Calculated properties

r2SCAN meta-GGA predicts that rhombohedral molybdenum diboride has a directionally averaged linear thermal expansion coefficient αL at 100 K of 1.3 ppm/K, a directionally averaged linear thermal expansion coefficient αL at 200 K of 3.3 ppm/K, a directionally averaged linear thermal expansion coefficient αL at 300 K of 4.8 ppm/K, a directionally averaged linear thermal expansion coefficient αL at 400 K of 5.7 ppm/K, a directionally averaged linear thermal expansion coefficient αL at 500 K of 6.2 ppm/K and a directionally averaged linear thermal expansion coefficient αL at 700 K of 6.8 ppm/K. In the lab, it shows a linear thermal expansion coefficient of 5.8 10⁻⁶/K (in the basal plane, 300 K, high-temperature X-ray powder diffraction).
r2SCAN meta-GGA gives chalcopyrite CuBSe2 (I-42d) a directionally averaged linear thermal expansion coefficient αL at 1000 K of 11.1 ppm/K.
r2SCAN meta-GGA gives WTi (Fd-3m) a directionally averaged linear thermal expansion coefficient αL at 100 K of 3.1 ppm/K, a directionally averaged linear thermal expansion coefficient αL at 200 K of 4.3 ppm/K, a directionally averaged linear thermal expansion coefficient αL at 300 K of 4.6 ppm/K, a directionally averaged linear thermal expansion coefficient αL at 400 K of 4.6 ppm/K, a directionally averaged linear thermal expansion coefficient αL at 500 K of 4.6 ppm/K and a directionally averaged linear thermal expansion coefficient αL at 700 K of 4.6 ppm/K.
r2SCAN meta-GGA predicts that V2Ba3O3S4 (P63) has a directionally averaged linear thermal expansion coefficient αL at 1000 K of 15.7 ppm/K.
r2SCAN meta-GGA predicts that Ag3BiCd2O6 (C2/m) has a directionally averaged linear thermal expansion coefficient αL at 100 K of 2.5 ppm/K, a directionally averaged linear thermal expansion coefficient αL at 200 K of 5.5 ppm/K, a directionally averaged linear thermal expansion coefficient αL at 300 K of 6.9 ppm/K, a directionally averaged linear thermal expansion coefficient αL at 400 K of 7.6 ppm/K, a directionally averaged linear thermal expansion coefficient αL at 500 K of 8.0 ppm/K and a directionally averaged linear thermal expansion coefficient αL at 700 K of 8.4 ppm/K.
r2SCAN meta-GGA predicts that AgCu7 (Fm-3m) has a directionally averaged linear thermal expansion coefficient αL at 100 K of 11.1 ppm/K, a directionally averaged linear thermal expansion coefficient αL at 200 K of 15.1 ppm/K, a directionally averaged linear thermal expansion coefficient αL at 300 K of 16.1 ppm/K, a directionally averaged linear thermal expansion coefficient αL at 400 K of 16.5 ppm/K, a directionally averaged linear thermal expansion coefficient αL at 500 K of 16.6 ppm/K and a directionally averaged linear thermal expansion coefficient αL at 700 K of 16.8 ppm/K.
r2SCAN meta-GGA gives L12 GaFe3 a directionally averaged linear thermal expansion coefficient αL at 1000 K of 14.4 ppm/K and a directionally averaged linear thermal expansion coefficient αL at 1300 K of 14.8 ppm/K.
r2SCAN meta-GGA predicts that spinel zinc gallate (Fd-3m) has a directionally averaged linear thermal expansion coefficient αL at 100 K of 1.9 ppm/K, a directionally averaged linear thermal expansion coefficient αL at 200 K of 5.0 ppm/K, a directionally averaged linear thermal expansion coefficient αL at 300 K of 6.7 ppm/K, a directionally averaged linear thermal expansion coefficient αL at 400 K of 7.6 ppm/K, a directionally averaged linear thermal expansion coefficient αL at 500 K of 8.1 ppm/K and a directionally averaged linear thermal expansion coefficient αL at 700 K of 8.5 ppm/K.
r2SCAN meta-GGA predicts that L10 NiCu (P4/mmm) has a directionally averaged linear thermal expansion coefficient αL at 1000 K of 14.6 ppm/K.
r2SCAN meta-GGA predicts that Ni3Cu (Pm-3m) has a directionally averaged linear thermal expansion coefficient αL at 1000 K of 13.6 ppm/K and a directionally averaged linear thermal expansion coefficient αL at 1300 K of 13.9 ppm/K.
r2SCAN meta-GGA predicts that SnGe3O8 (Immm) has a directionally averaged linear thermal expansion coefficient αL at 100 K of 1.9 ppm/K, a directionally averaged linear thermal expansion coefficient αL at 200 K of 4.3 ppm/K, a directionally averaged linear thermal expansion coefficient αL at 300 K of 5.8 ppm/K, a directionally averaged linear thermal expansion coefficient αL at 400 K of 6.6 ppm/K, a directionally averaged linear thermal expansion coefficient αL at 500 K of 7.2 ppm/K and a directionally averaged linear thermal expansion coefficient αL at 700 K of 7.7 ppm/K.
r2SCAN meta-GGA predicts that ZnBe3Te4 (P-43m) has a directionally averaged linear thermal expansion coefficient αL at 100 K of 3.6 ppm/K, a directionally averaged linear thermal expansion coefficient αL at 200 K of 7.1 ppm/K, a directionally averaged linear thermal expansion coefficient αL at 300 K of 8.7 ppm/K, a directionally averaged linear thermal expansion coefficient αL at 400 K of 9.5 ppm/K, a directionally averaged linear thermal expansion coefficient αL at 500 K of 9.9 ppm/K and a directionally averaged linear thermal expansion coefficient αL at 700 K of 10.3 ppm/K.